Computed values

tetragonal NaScPd2 (P4/mmm); DFT (PBE); lattice constant a: 3.212 Å; lattice constant c: 7.465 Å; density: 6.054 g/cm³; mean distance to the nearest neighbour: 2.858 Å; shortest distance between two atoms: 2.769 Å
HfNbCN (P3m1), (11-20) surface, 6.2 Å film; DFT (PBE); calculated band gap: 0.00 eV
orthorhombic HfNi4AsP (Cmmm); DFT (LDA); density of states within about 0.4 eV of the Fermi level: 0.685 states/eV per atom
Cd3Zn2S3TeSe (P1); Stillinger-Weber (force field); volume: 24.9 Å³/atom
MnNi4 (I4/mmm), (110) surface, 6.9 Å film; MEAM (force field); surface energy: 1.86 J/m2
monoclinic Mo4SeTe7 (Pm), neutral point defect V_Te (site 6 of 7), 24 atoms per supercell, pure elements as reference; PET-OMAD-S (machine-learned potential) (remark: doubtful: it includes the strain energy of another functional's geometry); defect formation energy: 2.83 eV
SiPb (P63mc), (11-20) surface, 6.6 Å film; PBE+D3(BJ) (remark: doubtful: it includes the strain energy of another functional's geometry); surface energy: 0.74 J/m2
rhombohedral GaAlP2 (R3m), point defect Sn_P (next to 3 Al and 1 Ga), +4.5% (0001) biaxial strain ({111} of the parent cubic lattice), 1 out of 14 replaced; DFT (PBE); net spin moment of the cell: 0.926 μB; largest spin moment on one atom: 0.114 μB
monoclinic ZrTa2Mo3C6 (P2/m); rSCAN; calculated band gap: 0.00 eV
orthorhombic Ta2AsP (Imm2); rev-vdW-DF2 (remark: doubtful: the average over energy may be far from the value at the Fermi level itself, and can even change the other way); density of states within about 0.4 eV of the Fermi level: 0.199 states/eV per atom
MnFe3Ni2 (P4/mmm), Cu substituting for Ni, 25% Cu; DFT (PBEsol) (remark: doubtful); lattice constant a: 2.452 Å; lattice constant c: 10.67 Å; mean distance from the doped site to its 12 nearest neighbours: 2.498 Å; change in volume per atom: 0.898 %
cuprite Cu2O, neutral point defect O_i, supercell of 24 atoms; DFT (PBEsol); largest shift of a host atom: 0.416 Å
NbNO (I41md), (100) surface, 5.9 Å film; HSE06@PBE; calculated band gap: 2.67 eV; vs lab value: NbNO (P21/c): band gap = 2.3 eV (film, 40 nm, (100) face, absorption edge from transmittance and reflectance)
orthorhombic AuBr (Fddd), point defect S_Br, 25% S doping, +2% biaxial strain in the (110) plane; DFT (PBE); net spin moment of the cell: 0.992 μB; largest spin moment on one atom: 0.365 μB
Ge2BiSbTe5 (Cm), (010) surface, 9.1 Å film; DFT (PBE) (remark: doubtful: it includes the strain energy of another functional's geometry); surface energy: 0.18 J/m2
Pb2CdS2Se (P3m1), neutral Se-on-S antisite (next to 3 Cd and 3 Pb), 24-atom cell, from the pure elements; DFT (PBE); defect formation energy: 0.01 eV
rhombohedral AgAl (11-20) surface (R-3m), 7.4-Å-thick slab; DFT (PBE); density of states within about 0.2 eV of the Fermi level: 0.343 states/eV per atom
AlB2-type NbB2 (10-11) surface (P6/mmm), 12.5-Å-thick slab; DFT (PBEsol); work function: 4.44 eV; vs lab value: NbB2 (P6/mmm): work function = 3.65 eV (probably effective work function, thermionic emission)
GeS, point defect Sb_S in a sheet, x_Sb = 25%; DFT (LDA); calculated widest gap near the Fermi level: 0.345 eV; calculated gap between filled and empty levels: 0.000 eV
rhombohedral Cu3AgO2 (R-3m); DFT (PBE) (remark: doubtful); lattice constant a: 5.726 Å; lattice constant c: 9.346 Å; mean distance from Ag to its 2 nearest neighbours: 2.303 Å
orthorhombic In3PAs2 (010) surface (Imm2), 6.3-Å-thick slab; WC; ionization energy: 4.89 eV
rhombohedral ScTaC2 (11-20) surface (R-3m), 6.3-Å-thick slab; DFT (PBEsol) (remark: doubtful); density of states within about 0.2 eV of the Fermi level: 0.200 states/eV per atom
SnPtS2Se2 (Pm), sheet, 1 layer; DFT (LDA) (remark: doubtful); electron affinity: 5.27 eV
In2AlSb2As (Imm2), (100) surface, 4.4 Å film; DFT (PBEsol); surface energy: 0.43 J/m2